Simulation summary

V2B3 (Cmcm), +2% biaxial strain in the (001) plane, other dimensions held
functional: r²SCAN
remark: without LO-TO splitting
highest optical phonon frequency at Γ: 902 cm⁻¹

Ba2TlVO6 (I4/m), using the Ba2TlNbO6 cell parameters
functional: r²SCAN
remark: doubtful; without LO-TO splitting
highest optical phonon frequency at Γ: 674 cm⁻¹

Li5CuO4 (C2/m)
functional: MACE-MPA-0 (machine-learned potential)
remark: without LO-TO splitting
highest optical phonon frequency at Γ: 582 cm⁻¹

MoPd3 (Pmmn)
functional: GGA-PBEsol
remark: without LO-TO splitting
highest optical phonon frequency at Γ: 234 cm⁻¹

akimotoite (magnesium metasilicate) (R-3), uniaxially strained by -0.75% along [1-100]
functional: r²SCAN
remark: without LO-TO splitting
highest optical phonon frequency at Γ: 802 cm⁻¹
measured: unstrained MgSiO3 (R-3): highest zone-centre phonon 802 cm⁻¹ (powder, 293 K, Raman spectroscopy)

CaCu2P2 (P-3m1)
functional: PET-OMAD-S (machine-learned potential)
remark: without LO-TO splitting
highest optical phonon frequency at Γ: 314 cm⁻¹

Pb3Zn2Te5 (I-4m2), using the Hg3Zn2Te5 cell parameters
functional: r²SCAN
remark: without LO-TO splitting
highest optical phonon frequency at Γ: 221 cm⁻¹

Hf3Rh (Fm-3m)
functional: BEEF-vdW
remark: without LO-TO splitting
highest optical phonon frequency at Γ: 125 cm⁻¹

TaMoInC (P-6m2)
functional: GGA-PBEsol
remark: without LO-TO splitting
highest optical phonon frequency at Γ: 679 cm⁻¹

V4GaSiN2 (P-6m2)
functional: PET-OMat-S (machine-learned potential)
remark: without LO-TO splitting
highest optical phonon frequency at Γ: 590 cm⁻¹

α-tin monosulfide, uniaxially strained by -2% along [001]
functional: r²SCAN
remark: without LO-TO splitting
highest optical phonon frequency at Γ: 294 cm⁻¹

Sc2NiAl (Pmm2)
functional: HISS
remark: without LO-TO splitting
highest optical phonon frequency at Γ: 383 cm⁻¹

iron disilicide (Fm-3m), +1.2% biaxial strain parallel to (001)
functional: DFT-LDA
remark: without LO-TO splitting
highest optical phonon frequency at Γ: 334 cm⁻¹

BaMo2O4 (Imma)
functional: GGA-PBEsol
remark: without LO-TO splitting
highest optical phonon frequency at Γ: 563 cm⁻¹

MgPbSe2 (Pmn2_1)
functional: HSE
remark: without LO-TO splitting
highest optical phonon frequency at Γ: 252 cm⁻¹

Sn3Si5 (P-43m)
functional: DFT-LDA
remark: without LO-TO splitting
highest optical phonon frequency at Γ: 435 cm⁻¹

InS (C2/m)
functional: MACE-MPA-0+D3(BJ) (machine-learned potential)
remark: without LO-TO splitting
highest optical phonon frequency at Γ: 311 cm⁻¹
measured: InS (Pnnm): highest zone-centre phonon 317.6 cm⁻¹ (single crystal, 300 K, Raman scattering)

pyrite-type silica (Pa-3)
functional: non-SCC DFTB (tight binding)
remark: without LO-TO splitting
highest optical phonon frequency at Γ: 893 cm⁻¹
measured: SiO2 (P42/mnm): highest zone-centre phonon 966.2 cm⁻¹ (Raman)

chalcopyrite ZnGeAs2 (I-42d)
functional: GGA-PBEsol
remark: without LO-TO splitting
highest optical phonon frequency at Γ: 268 cm⁻¹
measured: highest zone-centre phonon 276 cm⁻¹ (room-temperature micro-Raman)

Sr3GeO5 (P-43m), at 20 GPa
functional: GGA-PBEsol
remark: without LO-TO splitting
highest optical phonon frequency at Γ: 843 cm⁻¹

MnPd5 (P-62m)
functional: HISS
remark: not the ground state; without LO-TO splitting
highest optical phonon frequency at Γ: 209 cm⁻¹

GdCuO2 (P6_3/mmc)
functional: rigid-ion Morse (force field)
remark: doubtful: it relaxed to a cell whose proportions differ from the given one's by over 8%; without LO-TO splitting
highest optical phonon frequency at Γ: 776 cm⁻¹

ordered Mg0.5Cd0.5SnO3 (R3)
functional: GGA-PBEsol
remark: without LO-TO splitting
highest optical phonon frequency at Γ: 670 cm⁻¹

CdGa2SiAs4 (I-42m)
functional: MACE-MPA-0 (machine-learned potential)
remark: without LO-TO splitting
highest optical phonon frequency at Γ: 344 cm⁻¹

RbKAgRhH6 (P3m1)
functional: PET-OMAD-S (machine-learned potential)
remark: without LO-TO splitting
highest optical phonon frequency at Γ: 1831 cm⁻¹

Hf2ZrSSe5 (Cm), -1% biaxial strain parallel to (001)
functional: MACE-MPA-0+D3(BJ) (machine-learned potential)
remark: without LO-TO splitting
highest optical phonon frequency at Γ: 295 cm⁻¹

CsCu2BiCl6 (R-3)
functional: GGA-PBEsol
remark: without LO-TO splitting
highest optical phonon frequency at Γ: 278 cm⁻¹

LiHfIrGe (F-43m)
functional: PET-MAD-S 1.6 (machine-learned potential)
remark: without LO-TO splitting
highest optical phonon frequency at Γ: 362 cm⁻¹

FeSi-type ruthenium monosilicide (P2_13), uniaxially strained by -3% along [001]
functional: CHGNet 0.3.0 (machine-learned potential)
remark: without LO-TO splitting
highest optical phonon frequency at Γ: 187 cm⁻¹

Na2SrSnI6 (R3)
functional: GGA-PBEsol
remark: without LO-TO splitting
highest optical phonon frequency at Γ: 145 cm⁻¹

PdRuF6 (R-3), +1% biaxial strain parallel to (0001)
functional: GGA-PBEsol
remark: without LO-TO splitting
highest optical phonon frequency at Γ: 552 cm⁻¹

diniobium carbide (P-3m1), uniaxially strained by -1.2% along [0001]
functional: HSE
remark: without LO-TO splitting
highest optical phonon frequency at Γ: 644 cm⁻¹